Calculated properties

GGA-PBEsol predicts that the (11-20) surface plane of trigonal ordered Sc0.5Al0.5N in P3m1, #156 (10.0 Å thick film) has an E_vac − E_CBM of 2.08 eV.
GGA-PBEsol predicts that the (1 1 0) surface plane of chalcopyrite copper gallium selenide in I-42d, #122 (9.9 Å thick film) has a surface energy γ of 0.43 J/m².
r2SCAN+D3(BJ) gives a (10-10) film of ScCuSi (approximately 11 Å thick, indexed in the ordered unit cell, with Cd on the outermost Sc sites) a density of states within about 0.2 eV of the Fermi energy of 0.453 states/eV per atom.
DFT-LDA gives a sheet of monoclinic NbWSe4 in Cm, #8 (2-layer-thick film) a density of states within about 0.2 eV of the Fermi energy of 0.555 states/eV per atom.
rigid-ion Morse (force field) predicts that the (1 0 0) surface plane of tetragonal zirconium orthosilicate (ZrSiO4) in I-4m2, #119 (7.5 Å thick film) has a surface energy γ of 1.66 J/m².
MACE-MPA-0 (machine-learned potential) gives orthorhombic SrPbSiGeO6 in Pmmm, #47 a ΔE_f of -2.14 eV per atom.
WC predicts that the (10-11) surface plane of rhombohedral Ba2P in R-3m, #166 (11.7 Å thick film) has a density of states within about 0.2 eV of the Fermi energy of 0.462 states/eV per atom.
GGA-PBEsol gives rhombohedral Pb4Sn4S4Te3Se in R3m, #160 a ΔE_f of -0.41 eV per atom.
GGA-PBE gives a Mo_Te[0] center (next to 3 W) in trigonal WMoSe2Te2 in P3m1, #156 (calculated in a cell of 24 atoms) a cell spin magnetic moment of 2 Bohr magnetons and a maximum spin magnetic moment on a single atom of 1.595 Bohr magnetons.
RPBE gives monoclinic rhodium silicide (RhSi) in P21/c, #14 a computed band gap E_g of 0.00 eV.
WC gives the (11-20) surface plane of trigonal ordered In0.5Al0.5Sb in P3m1, #156 (4.5 Å thick film) an ionization potential (IP) of 5.23 eV.
As measured, BN (P-6m2) has an optical gap of 6.04 eV (deep-UV cryogenic micro-photoluminescence of the exciton). SCAN predicts that hexagonal boron nitride (BN) in P-6m2, #187 has a computed band gap E_g of 4.81 eV.
In the lab, ZrC (Fm-3m) shows a volume of 12.98 Å³/atom (298 K, diffraction). MACE-MPA-0 (machine-learned potential) gives rock-salt ZrC in Fm-3m an atomic volume of 13.2 Å3/atom.
SevenNet-l3i5 (machine-learned potential) predicts that the (0001) surface of Pt2Ni in P-3m1 (12.9 Å film) has a surface energy γ of 1.11 J/m².
DFT-LDA gives the (10-10) surface of Hg3Zn2CdS3Se3 in P31m (6.2 Å film) a computed minimum vertical band gap of 1.954 eV.
HSE03 gives the (10-10) surface plane of rhombohedral AgLiCl2 in R-3m, #166 (8.6 Å thick film) a computed band gap E_g of 3.08 eV.
GGA-PBEsol predicts that the (10-10) surface plane of trigonal CoCuSn2 in P-3m1, #164 (13.8 Å thick film) has an avg. NN distance r_NN of 2.513 angstrom, a height difference between the highest and lowest nuclei in the film of 12.22 angstrom and a shortest interatomic contact of 2.480 angstrom.
Stillinger-Weber (force field) gives monoclinic ZnCd2Hg3S3Te3 in Cm, #8 a B_0 of 58 GPa.
PBE+D3(BJ) predicts that a (110) film of indium(III) arsenide (InAs) (thickness ≈ 9 Å, P substituted for the outermost As) has a computed band gap E_g of 0.94 eV.
LAK predicts that PdPtSn8 in C222 (remark: doubtful: it includes the strain energy of another functional's geometry) has an E_mix (ref. PtSn4 and PdSn4, both Ccce) of 3.382 meV atom⁻¹.
GGA-PBEsol predicts that a (111) film of PtSn2 (thickness ≈ 11 Å, In substituted for the outermost Sn) has an avg. NN distance r_NN of 2.753 angstrom, a z_max − z_min of the atomic positions of 9.308 angstrom and a substituent–host nearest-neighbor distance in the film of 2.822 angstrom.
SCAN gives the (11-20) surface plane of trigonal ordered Ga0.5Al0.5P in P3m1, #156 (7.6 Å thick film) an ionization potential (IP) of 5.97 eV.
DFT-LDA predicts that the (11-20) surface plane of hexagonal close-packed rhenium (5.5 Å thick film) (remark: doubtful: it includes the strain energy of another functional's geometry) has a surface energy γ of 3.68 J/m².
DFT-LDA predicts that the (1 0 0) surface plane of tetragonal ordered Al0.75In0.25 in I4/mmm, #139 (6.3 Å thick film) has an electron work function of 4.54 eV.